At the r2SCAN and HSE06 level, cubic NiAlCr4S8 (nickel aluminum chromium sulfide) [F-43m, no. 216] (remark: signs depend on the cell's orientation) shows a piezoelectric strain coefficient d14 of 1.1 pC/N. At the r2SCAN meta-GGA level, trigonal TbAl2Si2 (terbium aluminum silicide) [P-3m1, no. 164] shows a median phonon energy weighted by contribution to the resistivity at 77 K of 11 meV. At the r2SCAN meta-GGA level, cubic ZrB12 (zirconium boride) [Fm-3m, no. 225] shows a plasma frequency ω_p of 6.6 eV, a root mean square electron velocity on the Fermi surface of 1.18 ×10⁶ m/s, an electron–phonon coupling-weighted log-average phonon energy ħω_log of 20 meV, a ħω̄_2 of 42 meV, a λ⟨ω²⟩ of 1300 meV² and an energy below which phonons contribute 50% of the EPC constant λ of 14 meV. In experiments on ZrB12 (Fm-3m), the plasma energy is 5.5 eV (at 25 K, by infrared reflectivity and ellipsometry, on a single crystal). At the r2SCAN+rVV10 level, monoclinic Ca2ZnSbAs [P21/m, no. 11] shows an rms displacement u_rms of Ca along [100] at T = 298 K of 0.136 Å, a square root of the b-axis mean-square displacement of Ca at 298 K of 0.109 Å, a square root of the c-axis mean-square displacement (MSD) of Ca at 298 K of 0.120 Å, an rms displacement u_rms of Zn along [100] at T = 298 K of 0.115 Å, a square root of the b-axis mean-square displacement of Zn at 298 K of 0.117 Å and a square root of the c-axis mean-square displacement (MSD) of Zn at 298 K of 0.145 Å. According to r2SCAN + spin-orbit coupling, holes in BaGa2SiS6 [P1] has a Seebeck coefficient S at T = 900 K and doping concentration 1e+18 cm⁻³ of 801 uV/K, a Seebeck coefficient S at T = 900 K and doping concentration 1e+19 cm⁻³ of 602 uV/K, a Seebeck coefficient S at T = 900 K and doping concentration 1e+20 cm⁻³ of 404 uV/K and a Seebeck coefficient S at T = 900 K and doping concentration 1e+21 cm⁻³ of 206 uV/K. According to r2SCAN+U, monoclinic Ni2V2O7 (nickel vanadium oxide) [P21/c, no. 14] has a vibrational free energy at 50 K of 75 meV/atom, a vibrational free energy at 100 K of 74 meV/atom, a vibrational free energy at 200 K of 66 meV/atom, a vibrational free energy at 298 K of 52 meV/atom, a vibrational free energy at 600 K of -27 meV/atom and a vibrational free energy at 1000 K of -186 meV/atom. According to r2SCAN meta-GGA, orthorhombic CdBeSe2 (cadmium beryllium selenide) [Pna21, no. 33] (at 600 K) has a lattice thermal conductivity (κ_l) along [100] of 2.7 W/m·K, a lattice thermal conductivity along the b axis of 3.2 W/m·K and a lattice part of the thermal conductivity along c of 3.0 W/m·K. At the r2SCAN meta-GGA level, rhombohedral Al6Ge5 (aluminum germanide) [R-3c, no. 167] shows an average linear thermal expansion coefficient at 1000 K of 9.6 ppm/K and an average linear thermal expansion coefficient at 1300 K of 9.7 ppm/K.